| formula | space group | case | experimental value | theory | remark | result |
|---|---|---|---|---|---|---|
| orthorhombic BaNa2Si4 | No. 46 | - | - | PET-OMat-S (machine-learned potential) | - | ΔHf -0.16 eV atom⁻¹ |
| tetragonal ordered Mg0.5Zn0.5O | No. 123 | +3% uniaxial strain along [110], other dimensions held | - | DFT-PBE | - | E_strain 6.841 meV atom⁻¹; stress along the uniaxial loading direction (positive for tension) 6.340 GPa |
| cubic ZnAc2Ge | No. 225 | on the lattice of Ac2ZnSn | - | DFT (LDA) | - | density of electronic states g(E) within roughly 0.2 eV on either side of the Fermi level 0.974 states/eV per atom; average Fermi velocity 3.612 10⁵ m/s |
| tetragonal CdTl2GeTe4 | No. 121 | +2% uniaxial strain along [001] | unstrained CdTl2GeTe4 (I-42m): a = 8.383 Å | DFT-PBEsol | - | lattice constant a 8.267 angstrom; c-axis lattice parameter 7.115 angstrom; crystallographic density Dx 7.541 g/cc; average nearest-neighbour interatomic distance 2.860 angstrom; smallest first-neighbour distance of germanium 2.629 angstrom; longest Ge–neighbour distance in the first coordination sphere 2.629 angstrom |
| orthorhombic Al3P2As | No. 44 | +1% uniaxial strain along [001] | - | GFN1-xTB (tight binding) | - | volume 21.5 Å^3/atom |
| trigonal ReWSe2Te2 | No. 156 | - | - | rev-vdW-DF2 | - | ΔHf -0.09 eV atom⁻¹ |
| Zn2GaAl3O8 | Cm | -2% uniaxial strain along [001] | - | DFT-PBE | doubtful | hole effective mass (harmonic mean over directions) 1.503 m_0 |
| tetragonal Sn2Ni2CuAg3 | No. 115 | - | - | BLYP | doubtful: it relaxed to a cell whose proportions differ from the given one's by over 8% | volume 17.5 Å^3/atom |
| hexagonal MoP | No. 187 | +1% biaxial strain in the (10-10) plane | unstrained MoP (P-6m2): highest zone-centre phonon 409 cm⁻¹ (single crystal, Raman at room temperature) | DFT-r2SCAN | without LO-TO splitting | highest optical phonon frequency at Γ 400 cm⁻¹ |
| orthorhombic W2TeO9 | No. 65 | - | - | DFT-PBE | doubtful | average electron effective mass 0.26 m_0 |
| trigonal HfSi3C2Ge2 | No. 156 | - | - | DFT-r2SCAN | - | density of electronic states g(E) within roughly 0.2 eV on either side of the Fermi level 0.255 states/eV per atom |
| tetragonal HfAl2SrO6 | No. 123 | - | - | HSE06@PBE | - | computed electronic band gap 3.91 eV |
| orthorhombic InY2N3 | No. 71 | - | - | DFT-PBE | - | frequency of the lowest Γ-point optical mode (negative values denote imaginary frequencies) 97.46 cm⁻¹ |
| wurtzite BeSe | - | +3% biaxial strain in the (0001) plane | - | DFT-PBEsol | - | relative change in the (0001) interplanar spacing -1.022 % |
| tetragonal TiO2 | No. 137 | at 7.5 GPa | TiO2 (P42/mnm) at ambient pressure: volume 10.41 Å³/atom (diffraction) | DFT (LDA) | - | volume 9.0 Å^3/atom |
| half-Heusler TiCoSb | F-43m | at 6 GPa | - | LDA+U+SOC | - | average electron effective mass 1.65 m_0 |
| ZnGeN2 | P3m1 | on the lattice of ZnSiN2 | - | DFT-PBEsol | - | average nearest-neighbour interatomic distance 1.833 angstrom; mean radius of the first coordination shell around the germanium site 1.760 angstrom |
| orthorhombic Cu2CsI3 | No. 63 | +2.25% biaxial strain in the (010) plane, other dimensions held | - | DFT-r2SCAN | - | average nearest-neighbour interatomic distance 2.854 angstrom; smallest first-neighbour distance of cesium 3.981 angstrom; longest Cs–neighbour distance in the first coordination sphere 4.136 angstrom |
| rhombohedral LiCsClBr | No. 160 | at 1.5 GPa | - | WC | - | average electron effective mass 0.42 m_0 |
| rhombohedral ordered Sn0.7Si0.3 | No. 160 | - | - | GFN1-xTB (tight binding) | - | arithmetic mean of the Voigt and Reuss shear moduli 20.14 GPa; Young's modulus E in the Hill approximation 54.40 GPa; elastic constant C11 89.71 GPa; elastic constant C12 47.81 GPa; elastic constant C13 42.86 GPa; elastic constant C33 101.0 GPa |
| trigonal Cu3NbTi2 | No. 156 | - | - | DFT (LDA) | - | volume 13.7 Å^3/atom |
| rhombohedral ordered Cd0.5Zn0.5O | No. 160 | - | - | DFT-PBEsol | - | volume 13.9 Å^3/atom |
| zincblende SiC | - | - | highest zone-centre phonon 797.5 cm⁻¹ (3C (zinc blende), 292 K, FTIR reflectance) | GFN1-xTB (tight binding) | without LO-TO splitting | highest optical phonon frequency at Γ 687 cm⁻¹ |
| hexagonal ordered PbS0.25Se0.75 | No. 187 | - | - | DFT-r2SCAN | - | volume 35.1 Å^3/atom |